Calculated properties

PBEsol+DMFT predicts that a neutral silver-on-aluminum antisite (Ag_Al) (next to 4 Ag, 4 Al and 4 Mn) in tetragonal AgAl3Mn2 (space group P4/mmm) (supercell of 24 atoms) has a largest lasting moment of a d shell in the paramagnet of 2.649 μB and a largest instantaneous moment of a d shell of 3.027 μB. DFT-HSE06 gives orthorhombic Hf6STe (space group I222) a formation energy of -0.56 eV per atom. DFT-HSE06 predicts that monoclinic Er2O7Si2 (space group C2/m) has a largest spin moment on one atom of 2.957 μB. Experiment gives it an ordered moment of 6.61 μB (for Er, at 0.32 K, by neutron diffraction, on a powder). Stillinger-Weber (force field) gives Zn3STeSe (space group Cc) a transverse speed of sound in a polycrystal of 2.596 km/s and an elastic Debye temperature of 300.9 K. PBEsol+DMFT predicts that a neutral bromine vacancy defect (v_Br) (site 1 of 2) in rhombohedral Br6MnNa2Pb (space group R3) (supercell of 30 atoms) has a largest lasting moment of a d shell in the paramagnet of 4.869 μB and a largest instantaneous moment of a d shell of 4.882 μB. PET-OMat-S (machine-learned potential) gives a neutral antimony vacancy defect (v_Sb) in monoclinic Cs2Sb2Sn (space group C2/c) (30-atom cell, μi = μi(pure element)) a formation energy of 0.68 eV. DFT-HSE06 predicts that the (010) orthorhombic GeHf surface (space group Cmcm) (10.0 Å slab) (remark: doubtful: it includes the strain energy of another functional's geometry) has a surface energy of 1.50 J/m². v2-sregTM gives the (100) tetragonal BCaNRu surface (space group P4/nmm) (5.4 Å slab) a work function of 3.91 eV. DFT-PBEsol predicts that cubic IrPdW6 (space group Pm-3) has a bulk modulus of 317 GPa. HSE06+D3 predicts that trigonal B2C8N8Zn (space group P-3m1) has a calculated smallest direct gap of 7.571 eV. DFT-PBEsol gives the (100) monoclinic O3V2 surface (space group C2/m) (14.9 Å slab) a surface energy of 1.08 J/m². HLE17 gives a substitutional tellurium impurity at the selenium site (Te_Se) (site 1 of 3) in a sheet of Hf2SSe3 (site fraction 1/18) an electron affinity of 6.25 eV. DFT-HSE06 predicts that monoclinic NiO4V (space group C2/m) (remark: doubtful: it includes the strain energy of another functional's geometry) has a formation energy of -1.76 eV per atom. DFT-PBEsol gives the (11-20) hexagonal CrN2 surface (space group P-6m2) (5.4 Å slab) a surface energy of 3.13 J/m². DFT-r2SCAN predicts that a substitutional aluminum impurity at the nickel site (Al_Ni) in monoclinic Hf2Ni2Ti (space group C2/m) (site fraction 1/14) has a density of states within about 0.4 eV of the Fermi level of 1.003 states/eV per atom. GAM gives the (100) monoclinic Ag3Au2Zn6 surface (space group C2/m) (12.5 Å slab) (remark: doubtful) a work function of 4.16 eV.